At the PBE+U level, trigonal Na6Ti2VF18 (space group No. 164) shows a lattice parameter a of 9.694 angstrom and a c lattice constant of 4.699 angstrom.
At the DFT-r2SCAN level, HfWO4 (space group P21) (+1.2% uniaxial strain along [100]) shows a lattice parameter a of 5.090 angstrom, a lattice parameter b of 4.977 angstrom, a c lattice constant of 5.303 angstrom, a mass density of 10.79 g/cm3, an average distance from each atom to its closest neighbor of 2.061 angstrom and a shortest W–X distance (X in the first shell) of 2.029 angstrom.
According to DFT (LDA), cubic Si (space group No. 206) has a lattice parameter a of 6.574 angstrom, a mass density of 2.627 g/cm3 and an average distance from each atom to its closest neighbor of 2.328 angstrom. Experiment gives Si (Ia-3) a = 6.628 Å (polycrystal, X-ray diffraction) and a density of 2.559 g/cm³ (Si-III (gamma), cubic, metastable, after pressure release).
At the rev-vdW-DF2 level, orthorhombic SnPbSTe (space group No. 31) shows a lattice parameter a of 4.331 angstrom, a lattice parameter b of 12.01 angstrom, a c lattice constant of 4.545 angstrom, a mass density of 6.823 g/cm3, an average distance from each atom to its closest neighbor of 2.834 angstrom and a shortest Pb–X distance (X in the first shell) of 2.702 angstrom.
At the DFT-PBE level, monoclinic ZrTi3Si3Ge (space group No. 6) (under biaxial strain of -2.25% in the (001) plane) shows a lattice parameter a of 5.014 angstrom, a lattice parameter b of 3.632 angstrom, a c lattice constant of 6.860 angstrom, a mass density of 5.207 g/cm3, an average distance from each atom to its closest neighbor of 2.508 angstrom and a shortest Ge–X distance (X in the first shell) of 2.482 angstrom.
At the DFT-r2SCAN level, rhombohedral PbHgSeTe (space group No. 160) (pressurized to 1 GPa) shows a lattice parameter a of 4.348 angstrom, a c lattice constant of 20.82 angstrom, a mass density of 8.980 g/cm3, an average distance from each atom to its closest neighbor of 2.991 angstrom, a shortest Hg–X distance (X in the first shell) of 2.981 angstrom and a longest Hg bond length in the first coordination shell of 2.995 angstrom.
According to DFT-PBE, orthorhombic Nd3FeCo8Cd6 (space group No. 65) has a lattice parameter a of 9.181 angstrom, a lattice parameter b of 15.86 angstrom and a c lattice constant of 4.423 angstrom.
According to DFT-PBEsol, monoclinic Hf3VO8 (space group No. 12) (+1% [010] uniaxial strain) has a lattice parameter a of 9.421 angstrom, a lattice parameter b of 6.339 angstrom, a c lattice constant of 4.744 angstrom, a mass density of 8.375 g/cm3, an average distance from each atom to its closest neighbor of 1.992 angstrom and a shortest Hf–X distance (X in the first shell) of 2.043 angstrom.